Simulation summary

Formula	Space group	System	Functional	Remark	Result	observed
LiCa2SbO	P4/mmm	-	PBEsol on HSE06 bands + spin-orbit coupling	-	electron mobility at 300 K (mean over directions) 272.2 cm²/(V s); electron mobility at 300 K (in the basal plane) 172.8 cm²/(V s); electron mobility at 300 K (along c) 471.1 cm²/(V s); hole mobility at 300 K (mean over directions) 269.4 cm²/(V s); hole mobility at 300 K (in the basal plane) 120.9 cm²/(V s); hole mobility at 300 K (along c) 566.5 cm²/(V s)	-
Ag-Cu compound AgCu₈	I4/mmm	-	WC	doubtful: the k-mesh, or the interpolation on it, may be too coarse	density of states within about 0.2 eV of the Fermi level 0.303 states/eV per atom	-
Ag₂PtF₆ (silver platinum fluoride)	R3̄	-	GGA-PBEsol	-	lowest optical phonon at the zone centre (negative if imaginary) 32.28 cm⁻¹; mean electronic relative permittivity 3.362; long-wavelength refractive index (mean over directions) 1.833; birefringence (extraordinary less ordinary index) -0.218	-
CaCrMnP2	I-4m2	-1.5% biaxial strain in the (100) plane	HSE	-	density of states within about 0.2 eV of the Fermi level 0.332 states/eV per atom; spin polarisation near the Fermi level 28.21 %; largest spin moment on one atom 3.812 μB; energy relative to the unstrained cell 2.962 meV/atom; mean in-plane stress, positive in tension -1.692 GPa	-
Nb-V-W compound NbVW	P3̄m1	-	GGA-PBEsol	-	volume 15 Å³ per atom	-
CaZnO₂ (calcium zinc oxide)	Pnma	-	r²SCAN	-	energy of formation -2.4 eV per atom	-
Re₃FeB₄ (rhenium iron boride)	Pm	-	AM05	-	net moment 0.2 μB per atom	-
ordered In₀.₆Ga₀.₄P₀.₈As₀.₂	Imm2	-0.5% (001) biaxial strain	r²SCAN	without LO-TO splitting	top optical phonon 354 cm⁻¹	-
Ga2 Se1 Te2	Imm2	+1% (001) biaxial strain	r²SCAN	-	longest distance from Te to its first shell of neighbours 2.680 Å; strain normal to the (001) plane -0.858 %	-
ordered BaSe₀.₂₅Te₀.₇₅	Cmmm	+1.6% (001) biaxial strain	r²SCAN	-	static permittivity 13	-
ordered Ga₀.₇₅Al₀.₂₅P₀.₂₅As₀.₇₅	R3m	same cell size and shape as In₃AlPAs₃	r²SCAN	without LO-TO splitting	top optical phonon 318 cm⁻¹	-
RbLiHgSe₂ (rubidium lithium mercury selenide)	I4̄m2	-	HSE	-	volume 27 Å³ per atom	-
In3GaSb2As2	Cm	-	SevenNet-l3i5 (machine-learned potential)	-	transverse speed of sound in a polycrystal 1.789 km/s; elastic Debye temperature 189.2 K	-
ordered BaZn₀.₅Cd₁.₅AlSi	C2	-	mBEEF	-	theoretical band gap 0.0 eV	-
V2CrFe	C2	-	GGA-PBEsol	doubtful: the cell and its end members may not have kept one structure	energy of mixing from VCr and VFe in the Imma structure -18.92 meV/atom	-
Hf1 S3 Se5 V3	P3m1	same cell size and shape as HfSn₃S₃Se₅	rVV10	without LO-TO splitting	top optical phonon 273 cm⁻¹	-
TiAlSe (titanium aluminum selenide)	P4/nmm	-	r²SCAN	-	density of states within about 0.2 eV of the Fermi level 0.623 states/eV per atom; shear modulus (Hill average) 47.96 GPa; Young's modulus (Hill average) 124.2 GPa; elastic constant C11 147.5 GPa; elastic constant C12 117.5 GPa; elastic constant C13 58.71 GPa	-
Ge1 Se2 Ta1	P6̄m2	-	HISS	-	theoretical band gap 0.0 eV	-
Bi2 S2 Se1	R3̄m	under uniaxial strain of +0.8% in the [11̄00] direction	rVV10	without LO-TO splitting	top optical phonon 240 cm⁻¹	-
Mg-Au-Ag compound Mg₃Au₂Ag₃	P6̄2m	-	OFR2	doubtful: it includes the strain energy of another functional's geometry	energy of formation -0.3 eV per atom	-
Ag3GaP2O8	C2/m	on the lattice of Na3GaP2O8	GGA-PBEsol	-	mean electronic relative permittivity 4.155; long-wavelength refractive index (mean over directions) 2.038	-
Zr-Ag-Au-Ga compound Zr₈AgAuGa₂	P422	-	r²SCAN+SOC	-	density of states within about 0.4 eV of the Fermi level 1.068 states/eV per atom	-
Ba1 H1 N1	Pnma	-	evGW0@r²SCAN	-	theoretical band gap 2.7 eV	-
InAl2GaAs2Sb2	Pm	-	HSE	-	mean electron mass 0.10 electron masses	-
10H-silicon carbide	P3m1	P = 4 GPa	HSEsol	-	volume 10 Å³ per atom	SiC (P3m1) at ambient pressure: volume 10.34 Å³/atom (diffraction)
AlB (aluminum boride)	R3m	-	r²SCAN	-	volume 11 Å³ per atom	-
Cu2 P1 S4	I4̄2m	-	PET-OMat-S (machine-learned potential)	-	energy of formation -0.3 eV per atom	-
Ag1 P1 S3	Immm	-	r²SCAN	-	mean electron mass 0.56 electron masses	-
C9 Si1	R3m	-	GGA-PBEsol	-	volume 7 Å³ per atom	-
Co-Fe-Sn compound Co₂FeSn	P4/mmm	-	r²SCAN+SOC	-	net moment 1.5 μB per atom	Co2FeSn (Fm-3m): saturation moment per atom 1.295 μB (film, 5 K, magnetometry)
Re-Ni-Sn compound Re₂NiSn₃	Cmmm	-	HSE03	-	volume 19 Å³ per atom	-
Y₂CrN (yttrium chromium nitride)	R3̄m	-1.5% (0001) biaxial strain	HSE	-	theoretical band gap 0.0 eV	-